{"compound": "FeCo₂CSn", "space_group": "#123", "method": "PBEsol", "density of states within about 0.2 eV of the Fermi energy [states/eV per atom]": 0.844, "degree of spin polarisation around E_F [%]": 0.39, "largest local spin magnetic moment μ_spin [Bohr magnetons]": 1.156}
{"compound": "MoReS₂Te₂", "space_group": "#156", "method": "PBE", "density of states within about 0.2 eV of the Fermi energy [states/eV per atom]": 0.428}
{"compound": "BeFe₂V", "space_group": "#225", "method": "PBE", "density of states within about 0.2 eV of the Fermi energy [states/eV per atom]": 0.809, "mean magnitude of the group velocity on the Fermi surface [10⁵ m/s]": 2.393, "degree of spin polarisation around E_F [%]": -67.09, "largest local spin magnetic moment μ_spin [Bohr magnetons]": 0.544}
{"compound": "SrFeCO2", "space_group": "P4/mmm", "system": "-3% uniaxial strain along [001]", "method": "PW91+U", "density of states within about 0.2 eV of the Fermi energy [states/eV per atom]": 0.232, "degree of spin polarisation around E_F [%]": 17.92, "largest local spin magnetic moment μ_spin [Bohr magnetons]": 3.042, "energy relative to the unstrained structure [meV/atom]": 7.290, "uniaxial tensile stress (negative in compression) [GPa]": -6.508}
{"compound": "Nb2CN", "space_group": "P4/mmm", "system": "+4.5% shear strain between [001] and [110]", "method": "PBEsol", "remark": "doubtful: the differences between the cells may be largely numerical noise or rounding", "density of states within about 0.2 eV of the Fermi energy [states/eV per atom]": 0.451}
{"compound": "NiPdGeSi", "space_group": "#26", "method": "PBE", "density of states within about 0.2 eV of the Fermi energy [states/eV per atom]": 0.294}
{"compound": "AlW₄N₅", "space_group": "#87", "system": "3 GPa", "method": "r2SCAN", "remark": "doubtful", "density of states within about 0.2 eV of the Fermi energy [states/eV per atom]": 0.173}
{"compound": "Co₃Rh", "space_group": "#25", "system": "+3% [001] uniaxial strain", "method": "PBE", "density of states within about 0.2 eV of the Fermi energy [states/eV per atom]": 1.071, "mean magnitude of the group velocity on the Fermi surface [10⁵ m/s]": 2.811, "degree of spin polarisation around E_F [%]": -34.51, "largest local spin magnetic moment μ_spin [Bohr magnetons]": 1.782, "energy relative to the unstrained structure [meV/atom]": 8.324, "uniaxial tensile stress (negative in compression) [GPa]": 7.420}
{"compound": "tetracobalt nitride", "space_group": "#221", "method": "PBEsol", "density of states within about 0.2 eV of the Fermi energy [states/eV per atom]": 1.348, "degree of spin polarisation around E_F [%]": -78.79, "largest local spin magnetic moment μ_spin [Bohr magnetons]": 1.899, "experiment": "Co4N (Pm-3m): ordered moment 1.48 μB (film, for Co, 300 K, XMCD)"}
{"compound": "BaFe2As2", "space_group": "I4/mmm", "system": "at 20 GPa", "method": "PBE", "density of states within about 0.2 eV of the Fermi energy [states/eV per atom]": 0.469}
{"compound": "rocksalt vanadium nitride", "method": "PBE", "density of states within about 0.2 eV of the Fermi energy [states/eV per atom]": 0.866, "mean magnitude of the group velocity on the Fermi surface [10⁵ m/s]": 4.338, "polycrystalline shear modulus in the Voigt-Reuss-Hill approximation [GPa]": 162.6, "Young's modulus (Voigt–Reuss–Hill average) [GPa]": 416.3, "single-crystal elastic constant C11 [GPa]": 618.2, "single-crystal elastic constant C12 [GPa]": 164.6, "experiment": "shear modulus 159 GPa (isotropic average), Young's modulus 357 GPa (NaCl type); VN (Fm-3m): C11 533 GPa (film, line-focus acoustic microscopy); VN (cubic, Fm-3m): C12 121 GPa (epitaxial single-crystal film on MgO(001), 1.2 um thick, SAW velocity directional variation)"}
{"compound": "ReMoS₂Se₂", "space_group": "#187", "system": "biaxial ε_∥ = +0.5%, (0001) plane", "method": "LDA", "density of states within about 0.2 eV of the Fermi energy [states/eV per atom]": 0.509}
{"compound": "NiCo₂Si₆", "space_group": "#164", "system": "+5.4% [1-100]/[11-20] shear strain", "method": "optB88-vdW", "density of states within about 0.2 eV of the Fermi energy [states/eV per atom]": 0.256, "energy relative to the unstrained structure [meV/atom]": 8.485, "shear stress component [GPa]": 3.906}
{"compound": "VTaN", "space_group": "#129", "method": "PBE", "density of states within about 0.2 eV of the Fermi energy [states/eV per atom]": 0.489}
{"compound": "Ti3Ru5", "space_group": "Im-3m", "method": "LDA", "density of states within about 0.2 eV of the Fermi energy [states/eV per atom]": 1.067, "degree of spin polarisation around E_F [%]": -10.19, "largest local spin magnetic moment μ_spin [Bohr magnetons]": 0.697}
{"compound": "CsCl-type ZrRu", "system": "constrained to the CuZr lattice", "method": "WC", "density of states within about 0.2 eV of the Fermi energy [states/eV per atom]": 0.298, "mean magnitude of the group velocity on the Fermi surface [10⁵ m/s]": 6.423}
{"compound": "Pb₃GeSn₂", "space_group": "#44", "method": "PBE", "density of states within about 0.2 eV of the Fermi energy [states/eV per atom]": 0.255}
{"compound": "L12 Al₃Lu", "space_group": "#221", "system": "constrained to the LuGa₃ lattice", "method": "PBE+D3(BJ)", "remark": "doubtful", "density of states within about 0.2 eV of the Fermi energy [states/eV per atom]": 0.355}
{"compound": "SnPbAu₂Li₄", "space_group": "#160", "method": "revPBE", "density of states within about 0.2 eV of the Fermi energy [states/eV per atom]": 0.264}
{"compound": "ordered Ta₀.₅Nb₀.₅STe", "space_group": "#187", "system": "biaxial ε_∥ = -3%, (0001) plane", "method": "PBE+D3(BJ)", "density of states within about 0.2 eV of the Fermi energy [states/eV per atom]": 1.022, "energy relative to the unstrained structure [meV/atom]": 19.45, "direction-averaged in-plane stress σ_ip (positive for tension) [GPa]": -4.018}
{"compound": "Ti₃Nb₂N₅", "space_group": "#71", "system": "constrained to the Hf₂Ti₃N₅ lattice", "method": "LDA", "density of states within about 0.2 eV of the Fermi energy [states/eV per atom]": 0.476}
{"compound": "Ti3Nb2CN4", "space_group": "R3m", "system": "-1% uniaxial strain along [0001]", "method": "PBE", "density of states within about 0.2 eV of the Fermi energy [states/eV per atom]": 0.374}
{"compound": "Zn₄Mn₃Ta", "space_group": "#65", "method": "PBEsol", "density of states within about 0.2 eV of the Fermi energy [states/eV per atom]": 0.642, "degree of spin polarisation around E_F [%]": -14.45, "largest local spin magnetic moment μ_spin [Bohr magnetons]": 2.865}
{"compound": "WCS", "space_group": "#12", "system": "10 GPa", "method": "PBE", "density of states within about 0.2 eV of the Fermi energy [states/eV per atom]": 0.386}